In experiments on GaFe3 (Fm-3m), the ordered moment is 1.5 μB (for Fe, 298 K, site A). When D03 GaFe3 is calculated with r2SCAN+D4, the local spin moment on Fe is 2.69 μ_B.
Measurements on Nd2Te3 (phase not stated) find a band gap of 0.8 eV. We ran r2SCAN+rVV10 on neodymium sesquitelluride (Pnma) (remark: 4f levels left out) and found that its calculated E_gap is 0.14 eV.
As measured, AlBr3 (P21/c) has a formation enthalpy of -527.2 kJ/mol (298.15 K, evaluated thermochemical table). We ran BEEF-vdW, with its ensemble's spread on aluminium bromide (P21/c) and found that its E_form is -1.14 eV per atom.
In the lab, SnO2 (P42/mnm) shows a = 4.747, c = 3.191 Å (tetragonal). We ran HSE06 hybrid DFT on rutile SnO2 (P42/mnm) and found that its unit-cell edge length a is 4.755 Å and its unit-cell parameter c is 3.189 Å.
We ran vdW-DF3-opt2 on cesium bismuth telluride (C2/m) and found that its E_form is -0.36 eV per atom.
Measurements on Tl2Cd2(SO4)3 (P213) find a C11 of 78 GPa (I (cubic), single crystal, Brillouin scattering) and a C12 of 30.6 GPa (I (cubic), single crystal, Brillouin scattering). When langbeinite thallium cadmium sulfate is calculated with r2SCAN+D3 (remark: D3 may have made this false), the G (polycrystalline average) is 23.0 GPa, the isotropic Young's modulus is 55.4 GPa, the isotropic Poisson ratio ν is 0.206, the C11 is 66.2 GPa, the C12 is 14.0 GPa and the C13 is 14.0 GPa.
We ran DFT (PBEsol) on TiRu2Ge (Fm-3m) and found that its E_form is -0.72 eV per atom.
As measured, TmTe (Fm-3m) has a C11 of 102 GPa and a C12 of 6 GPa. When rocksalt thulium monotelluride (Fm-3m) (4f electrons treated as valence) is calculated with LDA+U, the G (polycrystalline average) is 31.6 GPa, the isotropic Young's modulus is 77.1 GPa, the isotropic Poisson ratio ν is 0.221, the C11 is 121 GPa, the C12 is 8.4 GPa and the C13 is 8.4 GPa.
We ran PBEsol+U on ferrous bromide (P-3m1) (remark: of the electrons alone, at long wavelengths, on the crystal relaxed again in that) and found that its double refraction is 0.297.
In experiments on PdAg2O2 (Immm), the volume is 13.56 Å³/atom (diffraction). When PdAg2O2 (Immm) is calculated with HSE06+D3, the volume per atom is 13.2 A^3/atom.
We ran r2SCAN meta-GGA on vacancy-ordered double perovskite Rb2TeBr6 (Fm-3m) and found that its E_form is -1.18 eV per atom.
We ran r2SCAN0 on jamesonite (FePb4Sb6S14) and found that its E_form is -0.48 eV per atom.
When alpha-copper(I) azide is calculated with HSEsol, the volume per atom is 14.4 A^3/atom.
When marcasite-type osmium diantimonide is calculated with HSEsol, the calculated Eg (direct) is 1.46 eV.
When Ta2Mn3O8 (I41/a) is calculated with r2SCAN+D4, the local spin moment on Mn is 4.21 μ_B.
When IrEuGe3 (I4mm) is calculated with rev-vdW-DF2, the E_form is -0.62 eV per atom.
When CeSi (Pnma) is calculated with revTPSS, the local spin moment on Ce is 0.60 μ_B.
We ran r2SCAN meta-GGA on huanzalaite (magnesium tungsten oxide) and found that its high-frequency dielectric constant is 4.06.
We ran PBE+D3 on Au2Ho (I4/mmm) and found that its E_form is -0.89 eV per atom.
Experimentally, Fe2B (I4/mcm) has an ordered moment of 1.9 μB (tetragonal CuAl2-type, for Fe). We ran vdW-DF2 on CuAl2-type diiron boride and found that its local spin moment on Fe is 1.95 μ_B.
We ran HSEsol on 1T-tin(IV) sulfide (remark: the highest of several in any direction) and found that its longitudinal optical phonon frequency at the Γ point is 371 cm-1.
As measured, Sn3N4 (Fd-3m) has a bulk modulus of 158 GPa (powder, high-pressure X-ray diffraction in argon). We ran PBEsol, Reuss's bound at 300 K, on the crystal relaxed again in that on γ-tin(IV) nitride and found that its incompressibility is 171 GPa.
In experiments on Ca5(PO4)3F (P63/m), the volume is 12.52 Å³/atom (diffraction). When Ca5(PO4)3F (P63/m) is calculated with vdW-DF3-opt2, the volume per atom is 12.4 A^3/atom.
When FeB-type titanium monoboride is calculated with DFT-LDA, the net magnetization is 0.00 μ_B/atom.
When Fe2LuO4 (R-3m) is calculated with HSE06 hybrid DFT, the local spin moment on Fe is 3.69 μ_B.
When RbCuZrS3 (Cmcm) is calculated with PBE0, the volume per atom is 22.8 A^3/atom.
In experiments on TaPbSe2 (P-6m2), a = 3.45, c = 9.35 Å (alpha phase, hexagonal, X-ray diffraction). We ran HSEsol on TaPbSe2 (P-6m2) and found that its unit-cell edge length a is 3.413 Å and its unit-cell parameter c is 9.320 Å.
We ran r2SCAN+rVV10 on CuAl2-type iron digermanide and found that its E_form is 0.06 eV per atom.
When kagome metal Bi5Ti3Cs is calculated with optB88-vdW, Reuss's bound, as under hydrostatic pressure, the incompressibility is 23 GPa.
Measurements on CaSe (Fm-3m) find a cohesive energy of 776 kJ/mol (heats of formation). We ran AFQMC on rocksalt calcium selenide (lattice parameters and atomic positions from r2SCAN+rVV10) and found that its binding energy per atom relative to free atoms is 4.52 eV per atom.
When Ti2AlC MAX phase (P63/mmc) is calculated with vdW-DF2, the net magnetization is 0.00 μ_B/atom.
When In2BaO4 (P21/c) is measured, the band gap is 2.8 eV (monoclinic, powder, diffuse reflectance). We ran HSEsol on In2BaO4 (P21/c) and found that its calculated Eg (direct) is 2.84 eV.